Computed values

## Nb3Fe (P4/mmm)
r2SCAN results
volume: 16.4 Å³/atom

## cubic GaMnCu$_2$ (Fm$\bar{3}$m, #225), AFM ↑↑↓↓
r2SCAN results
theoretical band gap: 0.00 eV

## tetragonal Pt$_6$FeW (P4/mmm, #123)
HISS results
net magnetization: 0.00 μ_B/atom

## MgCdZn2O4 (Cmmm)
RPA@r2SCAN results
formation enthalpy: -1.85 eV/atom

## trigonal CoMgK$_2$H$_6$ (P$\bar{3}$m1, #164)
PBEsol results
elastic modulus C$_{33}$: 113.0 GPa
elastic modulus C$_{44}$: 10.81 GPa
Poisson's ratio (Voigt–Reuss–Hill average): 0.217
longitudinal sound velocity v$_l$ (polycrystalline): 4.627 km s⁻¹
isotropic aggregate V$_S$: 2.781 km s⁻¹
elastic Debye temperature θ$_D$: 382.6 K

## hexagonal Na$_2$Cs$_4$SbP (P$\bar{6}$m2, #187)
PBEsol results
formation enthalpy: -0.33 eV/atom

## CuCr2Se4 (Fd-3m)
LAK results
density of states within about 0.4 eV of the Fermi energy: 0.303 states/eV per atom
spin polarization near E$_F$: 48.89 %
highest spin magnetic moment among all atomic sites: 3.049 Bohr magnetons
experiment: ordered moment = 2.81 μB (for Cr, neutron diffraction)

## tetragonal Al$_4$Co$_3$Ag (P4/mmm, #123)
SCAN results
density of states within about 0.2 eV of the Fermi energy: 0.435 states/eV per atom

## Nb2Ta2SSe7 (P3m1)
HSE06+D3(BJ) results
remark: doubtful: it includes the strain energy of another functional's geometry
formation enthalpy: -0.93 eV/atom

## hexagonal GaTi$_2$N (P6$_3$/mmc, #194), uniaxially strained by +0.8% along [1$\bar{1}$00]
r2SCAN results
volume: 12.9 Å³/atom

## rhombohedral Bi$_4$ZnMgSe$_8$ (R3m, #160)
HSE06 results
calculated density: 6.311 g/cc
mean nearest-neighbor separation: 2.724 Å
a-axis length: 8.407 Å
c-axis length: 20.08 Å
average distance from the Bi site to the atoms in its nearest-neighbour shell: 2.900 Å

## orthorhombic Zn$_3$NiGd$_2$ (Pmm2, #25), +1.5% strain along the [010] axis, no transverse cell relaxation
PBEsol results
density of states within about 0.2 eV of the Fermi energy: 0.797 states/eV per atom
spin polarization near E$_F$: 0.47 %
highest spin magnetic moment among all atomic sites: 6.839 Bohr magnetons
strain energy E$_s$: 1.609 meV per atom
axial stress under uniaxial loading (tensile positive): 2.020 GPa

## trigonal Bi$_2$CaO$_6$ (P$\bar{3}$1m, #162), -0.5% equibiaxial strain in (10$\bar{1}$0)
PET-MAD-S 1.6+D3(BJ) (machine-learned potential) results
strain energy E$_s$: 0.294 meV per atom
average in-plane stress (tensile positive): -0.674 GPa

## triclinic C$_9$F$_5$N (P$\bar{1}$, #2)
r2SCAN+D3(BJ) results
formation enthalpy: -0.32 eV/atom

## tetragonal RbO$_4$Cl (P4$_2$/nmc, #137)
PBEsol results
formation enthalpy: -0.76 eV/atom
experiment: RbO4Cl (Pnma): formation enthalpy = -437.2 kJ/mol (298.15 K, evaluated thermochemical table)

## orthorhombic Ga$_5$Hf$_3$ (Pmmm, #47)
SevenNet-l3i5 (machine-learned potential) results
softest optical mode frequency at q = 0 (negative if unstable): 59.03 cm-1

## cubic TaNaO$_3$ (Pm$\bar{3}$m, #221)
HSE06 results
theoretical band gap: 3.77 eV
experiment: TaNaO3 (orthorhombic, Pnma): band gap = 4.1 eV (direct)

## hexagonal AlZnMg$_2$ (P6$_3$/mmc, #194)
PET-OMat-S (machine-learned potential) results
formation enthalpy: 0.03 eV/atom

## cubic TiRh$_2$Ge (Fm$\bar{3}$m, #225)
PBEsol+SOC results
theoretical band gap: 0.00 eV

## rhombohedral Al$_3$NO$_7$ (R3m, #160)
r2SCAN results
shear modulus (VRH average): 71.29 GPa
E$_{Hill}$: 182.6 GPa
elastic modulus C$_{11}$: 247.2 GPa
elastic modulus C$_{12}$: 110.5 GPa
elastic modulus C$_{13}$: 71.31 GPa

## MnS2 (Fmm2)
PBEsol+SOC results
theoretical band gap: 0.00 eV
experiment: MnS2 (Pa-3): band gap = 2.0 eV (approximate value quoted from Zhou et al.)

## TaP (P-62m)
PBEsol results
formation enthalpy: -0.38 eV/atom

## cubic SnSr$_6$SiNF (F$\bar{4}$3m, #216)
PBEsol results
shear modulus (VRH average): 33.94 GPa
E$_{Hill}$: 80.34 GPa
elastic modulus C$_{11}$: 88.61 GPa
elastic modulus C$_{12}$: 19.17 GPa
elastic modulus C$_{44}$: 33.43 GPa
Poisson's ratio (Voigt–Reuss–Hill average): 0.184

## IrPdGe2Si2 (R-3m)
MACE-MPA-0 (machine-learned potential) results
remark: without LO-TO splitting
ω$_{max}$(Γ): 280 cm-1

## O3-ScNaO$_2$
HSE06 results
absorption edge at α = 10 μm⁻¹: 6.577 eV
reflectivity at 589 nm: 8.353 %
n at 589 nm: 1.813
extinction coefficient k at 589 nm: 0.000
n at 193 nm: 2.493
extinction coefficient k at 193 nm: 0.015

## trigonal Zn$_2$BeSe$_2$Te (P3m1, #156), +2.25% equibiaxial strain in (10$\bar{1}$0)
HSE06 results
theoretical band gap: 1.35 eV

## hexagonal Co$_6$HfGe$_6$ (P6/mmm, #191), -1.6% equibiaxial strain in (10$\bar{1}$0)
PBEsol results
volume: 12.4 Å³/atom

## rhombohedral Ge$_5$SSe$_3$Te (R3m, #160), ordered, space group R3m, 7% unlike pairs
PBEsol results
E$_{rel}$ (reference: R3m ordering, 29% unlike pairs): 0.279 meV per atom

## cubic Al$_{12}$NbHf$_3$ (Im$\bar{3}$m, #229)
OFR2 results
density of states within about 0.4 eV of the Fermi energy: 0.494 states/eV per atom

## tetragonal PtFe$_6$Ge (P4/mmm, #123)
PET-OMat-S (machine-learned potential) results
remark: without LO-TO splitting
ω$_{max}$(Γ): 271 cm-1

## tetragonal CoNi$_4$Pt$_5$ (P4/mmm, #123)
PBEsol results
net magnetization: 0.59 μ_B/atom

## tetragonal CoMoZr$_4$ (I422, #97), constrained to the Zr$_4$FeCo lattice
PBEsol results
density of states within about 0.2 eV of the Fermi energy: 1.154 states/eV per atom